First-principles data

crystal & space group & system & method & remark & result & experimental value \\
\hline
TaPd2Au & I4/mmm & - & DFT (PBEsol) & - & elastic constant C$_{13}$ 182.9 GPa; elastic constant C$_{33}$ 325.7 GPa; elastic constant C$_{44}$ 113.4 GPa; Poisson's ratio (Hill) 0.335; longitudinal sound velocity v$_l$ (polycrystalline) 4.678 km s⁻¹; transverse wave speed c$_T$ in a polycrystalline solid 2.329 km s⁻¹ & - \\
Mg$_2$Cd$_8$S$_6$TeSe$_3$ & Pm & at 4 GPa & DFT (PBEsol) & - & electron band mass 0.12 m_e & - \\
Co$_2$Pd$_5$Cu & I4/mmm & - & DFT (PBEsol) & - & density of states within about 0.2 eV of the Fermi energy 1.478 states/eV per atom; spin polarisation in the vicinity of the Fermi level -72.29 %; maximum spin magnetic moment on a single atom 1.962 μ_B & - \\
PtCu$_3$ & Pmm2 & - & DFT (r2SCAN) & doubtful & Fermi velocity averaged over the Fermi surface 6.912 10⁵ m/s & - \\
BaLiBi & P6$_3$/mmc & - & MACE-MPA-0 (machine-learned potential) & - & lowest optical phonon frequency at Γ (imaginary shown as negative) 52.41 cm⁻¹ & - \\
NbCo$_2$NiSi$_5$ & P3m1 & on the lattice of HfCo2NiSi5 & OFR2 & - & theoretical E$_{gap}$ 0.0 eV & - \\
ZrSn$_5$N$_8$ & R$\bar{3}$m & - & DFT (PBEsol) & - & enthalpy of formation -0.2 eV/atom & - \\
V$_3$MoCo$_3$Al & P$\bar{6}$m2 & - & DFT (r2SCAN) & - & V/N 12 Å³ per atom & - \\
MgCdHgTe$_3$ & C222$_1$ & - & DFT (PBEsol) & without LO-TO splitting & top zone-centre optical mode 253 cm⁻¹ & - \\
CeMnFeGe2 & I-4m2 & - & MACE-MPA-0 (machine-learned potential) & without LO-TO splitting & top zone-centre optical mode 245 cm⁻¹ & - \\
SnSi$_5$ & P$\bar{3}$m1 & - & DFT (PBEsol) & - & V/N 22 Å³ per atom & - \\
Fe$_3$Co$_4$Ni$_5$ & Pmm2 & +1.5% biaxial strain in the (001) plane & DFT (PBEsol) & - & lattice parameter a 3.537 angstrom; lattice parameter b 3.537 angstrom; c 10.25 angstrom; density 9.024 g/cm³; mean distance to the closest neighbouring atom 2.447 angstrom; shortest Fe–X distance (X in the first shell) 2.436 angstrom & - \\
Ni$_2$CoAl$_3$ & P3m1 & - & hybrid DFT (HSE06) & - & theoretical E$_{gap}$ 0.0 eV & - \\
C$_3$H$_3$BrO$_2$ & Cmc2$_1$ & - & DD-r2SCANH & - & theoretical E$_g$^dir 5.861 eV; median optical excitation energy 12.46 eV & - \\
TiSSe & - & sheet & DFT (PBEsol) & - & lowest optical phonon frequency at Γ (imaginary shown as negative) 140.0 cm⁻¹ & - \\
Bi$_2$InS$_4$I & C2/m & -1.5% biaxial strain in the (001) plane & DFT (r2SCAN) & - & hole effective mass m$_h$* harmonically averaged over directions 0.713 m_e; elastic strain energy 3.375 meV per atom; average in-plane stress (tensile positive) -1.277 GPa & - \\
TiNiAl$_2$ & P4/mmm & - & PET-OMat-S (machine-learned potential) & - & enthalpy of formation -0.6 eV/atom & - \\
Cs$_2$FeSe$_2$ & Ibam & - & r2SCAN+rVV10 & - & maximum spin magnetic moment on a single atom 3.448 μ_B & - \\
C$_2$N$_2$S$_2$Se & Pnma & +2.4% biaxial strain in the (001) plane & r2SCAN+D3(BJ) & - & hole effective mass m$_h$* harmonically averaged over directions 2.441 m_e; elastic strain energy 1.186 meV per atom; average in-plane stress (tensile positive) 0.414 GPa & - \\
Au$_2$AlGaSSe$_3$ & P1 & - & M06-HF & - & theoretical E$_{gap}$ 7.4 eV & - \\
V3PtN & Pm-3m & - & DFT (PBEsol) & - & lattice parameter a 3.888 angstrom; density 10.23 g/cm³; mean distance to the closest neighbouring atom 2.105 angstrom & - \\
C$_6$H$_7$NO$_3$ & P2$_1$/m & at 6 GPa & HSE06+D3(BJ) & - & theoretical E$_g$^dir 3.963 eV; hole effective mass m$_h$* harmonically averaged over directions 1.612 m_e & - \\
Ta2Au3 & I4/mmm & - & SCAN & - & theoretical E$_{gap}$ 0.0 eV & - \\
Au$_3$NbS$_3$Se & R3m & - & LAK & - & theoretical E$_{gap}$ 0.7 eV & - \\
Nb$_3$Si$_5$C$_8$ & P3m1 & +2.4% uniaxial strain along [1-100], other dimensions held & WC & - & theoretical E$_{gap}$ 0.0 eV & - \\
Be2ZnCd2SSe4 & Cm & P1 order with 50% unlike pairs & PBEsol+D3(BJ) & doubtful: it includes the strain energy of another functional's geometry & energy relative to the Cm ordering with 42% unlike pairs 5.518 meV per atom & - \\
W2P3 & C2/m & - & DFT (r2SCAN) & - & V/N 16 Å³ per atom & - \\
TiSn$_3$S$_8$ & R$\bar{3}$m & +1% biaxial strain in the (11-20) plane & DFT (PBEsol) & - & elastic strain energy 0.984 meV per atom; average in-plane stress (tensile positive) 0.914 GPa & - \\
NiTiO$_3$ & R32 & R32 order with 12% unlike pairs & DFT (r2SCAN) & - & net spin moment 0.4 μ_B/atom & NiTiO3 (R-3): saturation moment per atom 0.446 μB (in a saturating field, 1.5 K, pulsed-field magnetisation) \\
BaRhO$_6$I & P312 & - & DFT-LDA & - & hole effective mass m$_h$* harmonically averaged over directions 4.342 m_e & - \\
CrP & I4$_1$md & - & SOGGA11 & - & V/N 13 Å³ per atom & CrP (Pnma): volume 12.47 Å³/atom (diffraction) \\
Bi$_4$As$_2$Se$_3$ & P$\bar{3}$m1 & - & HSE06+D3 & - & theoretical E$_{gap}$ 0.7 eV & - \\